Simulation summary

DFT-r2SCAN predicts that Mg4Pd3In (P4/mmm, tetragonal) has a unit-cell edge length a of 4.481 Å, a lattice constant c of 6.796 Å, a density of 6.466 g/cm3, an average nearest-neighbor distance ⟨dNN⟩ of 2.770 Å, a min. Mg–1NN distance of 2.726 Å and a maximum distance from Mg to its first-shell neighbors of 3.168 Å.
DFT-r2SCAN gives Ca3YPt4 (I4/mmm, tetragonal) (-0.75% [001] uniaxial strain) a N(E) within ~0.2 eV of EF of 0.299 states/eV per atom, an energy difference ΔE with respect to the unstrained lattice of 0.334 meV atom⁻¹ and a uniaxial tensile stress (negative in compression) of -0.669 GPa.
HISS gives Cs4CdAs2 (R-3m, rhombohedral) a calculated energy gap of 1.29 eV.
EAM (force field) gives FePt2Ni (I4/mmm) a bulk modulus K of 211 GPa.
MEAM (force field) gives face-centered cubic Ir ((110) in-plane biaxial strain of +3%) a mean atomic volume of 14.8 Å³ per atom. In the lab, unstrained Ir (Fm-3m) shows a volume of 14.15 Å³/atom (diffraction).
MS-B86bl gives Sr2Mg2ZnAu3Ga4 (Cm, monoclinic) (remark: doubtful) a N(E) within ~0.4 eV of EF of 0.334 states/eV per atom.
DFT-HSE06 gives BaBi2Se6 (P-31m) (remark: doubtful) a N(E) within ~0.2 eV of EF of 0.249 states/eV per atom.
DFT (LDA) gives V2MoPb (Ama2, orthorhombic) a N(E) within ~0.2 eV of EF of 0.612 states/eV per atom.
MS-PBEl predicts that Nb2Ti4Ta3 (P-3m1) has a N(E) within ~0.2 eV of EF of 1.786 states/eV per atom.
PET-OMat-S (machine-learned potential) predicts that HgIn4P4Te (R3m, rhombohedral) has a C44 of 19.94 GPa, a Poisson's ratio νH in the Hill approximation of 0.292, a speed of sound (longitudinal, polycrystalline) of 3.953 km s⁻¹, an aggregate shear-wave velocity VS of 2.142 km s⁻¹ and a Debye temperature derived from elastic moduli of 233.8 K.
SCAN+rVV10 predicts that ZrCoZn5 (P4/mmm, tetragonal) (remark: doubtful: it includes the strain energy of another functional's geometry) has a heat of formation of -0.13 eV/atom.
PET-OMat-S (machine-learned potential) predicts that PtCu6Al (P-6m2) has a G_VRH of 40.58 GPa, a Hill Young's modulus EH of 111.3 GPa, a C11 of 202.5 GPa, a C12 of 135.2 GPa, a C13 of 97.56 GPa and a C33 of 240.9 GPa.